According to DFT-HSE06, tetragonal In4Co (No. 87) (keeping the Mg4Co lattice) has an electronic DOS in a window of about ±0.2 eV centered on the Fermi energy of 0.529 states/eV per atom.
According to vdW-DF2, Ni2AgZn (P4/mmm) (at 6 GPa) has an electronic DOS in a window of about ±0.2 eV centered on the Fermi energy of 0.385 states/eV per atom and a mean Fermi speed of 4.804 10⁵ m/s.
According to DFT-HSE06, trigonal BaPbWO6 (No. 149) has a theoretical band gap of 2.64 eV.
According to DFT-HSE06, rhombohedral HgSc4As4Se (No. 160) (-1.5% [11-20] uniaxial strain) has a V/N of 28.5 Å^3/atom.
According to PET-OMat-S (machine-learned potential), Li3AgCl4 (R3m) has a C44 of 7.64 GPa, a Poisson's ratio (Voigt–Reuss–Hill average) of 0.361, a longitudinal sound velocity vl (polycrystalline) of 3.721 km/s, an aggregate shear-wave velocity VS of 1.736 km/s and a Debye characteristic temperature from elastic data of 206.2 K.
At the DFT-PBEsol level, RbTe (Pbam) shows a V/N of 37.9 Å^3/atom.
At the DFT-r2SCAN level, rhombohedral Cu2ScAlO4 (No. 166) (2:2 superlattice) shows a ΔHf of -2.40 eV atom⁻¹.
At the DFT-PBEsol level, cubic La2GaGe (No. 225) shows an electronic DOS in a window of about ±0.2 eV centered on the Fermi energy of 0.735 states/eV per atom, a mean Fermi speed of 4.229 10⁵ m/s, a direction-averaged Drude plasma frequency of 4.297 eV and a direction-averaged ρλ of 15.52 10⁻¹⁶ Ω m².
According to r2SCAN+D3(BJ), Sb2STe2 (C2/m) has a theoretical band gap of 0.29 eV.
As measured, unstrained ZnSe (F-43m) has a volume of 22.76 Å³/atom (diffraction). According to DFT (LDA), sphalerite zinc monoselenide (-1.5% [001] uniaxial strain) has a V/N of 21.6 Å^3/atom.
At the DFT-HSE06 level, trigonal HfTiSnO6 (No. 149) (at a pressure of 3 GPa) shows a theoretical direct gap Eg,dir of 4.185 eV.
According to DFT-r2SCAN, orthorhombic CrPd4Au (No. 47) has an electronic DOS in a window of about ±0.4 eV centered on the Fermi energy of 0.950 states/eV per atom, a spin polarization around the Fermi energy of 39.98 %, a maximum zone-centre phonon frequency ω_max of the modelled cell of 247.6 1/cm and a highest spin moment of any atom of 3.397 μ_B.
According to DFT-HSE06, orthorhombic SrMgIn4Pd2 (No. 71) has an electronic DOS in a window of about ±0.2 eV centered on the Fermi energy of 0.334 states/eV per atom.
According to DFT-r2SCAN, hexagonal RbCdP (No. 194) (remark: without LO-TO splitting) has a highest-frequency Γ mode without LO–TO splitting of 267 1/cm.
According to DFT-r2SCAN, monoclinic Ti2Ta2C3 (No. 12) has a ΔHf of -0.93 eV atom⁻¹.
In experiments on unstrained AgGa0.5In0.5Se2 (alloy, I-42d), the band gap is 1.4 eV (optical transmission edge). At the DFT-HSE06 level, tetragonal Ag2InGaSe4 (No. 82) (keeping the Ag2InGaS4 lattice) shows a theoretical direct gap Eg,dir of 1.464 eV.
At the DFT-PBEsol level, triclinic Rb2InBiIBr5 (No. 1) (remark: doubtful) shows a low-frequency dielectric constant of 16.7.
At the DFT-r2SCAN level, orthorhombic calcium thiosilicate (No. 40) shows a V/N of 22.7 Å^3/atom.
At the DFT-HSE06 level, orthorhombic LaPrPt10 (No. 71) shows a magnetic moment of 0.17 Bohr magnetons per atom.
At the DFT-PBEsol level, monoclinic Gd3RbK2S6 (No. 12) shows a mean distance d_avg of the 6 nearest atoms from the K site of 3.206 Å.
According to DFT (LDA), orthorhombic Zr4CN3 (No. 38) has an electronic DOS in a window of about ±0.2 eV centered on the Fermi energy of 0.631 states/eV per atom.
At the MGGAC level, In8SnPb (C2/m) (-2.4% biaxial strain in the (010) plane) shows an electronic DOS in a window of about ±0.2 eV centered on the Fermi energy of 0.447 states/eV per atom.
According to r2SCAN+rVV10, BaGaAlSe4 (P4/nbm) has a theoretical band gap of 2.36 eV.
According to HISS, NbWRu6Si4 (I4/mmm) (at 2 GPa) has a V/N of 12.8 Å^3/atom.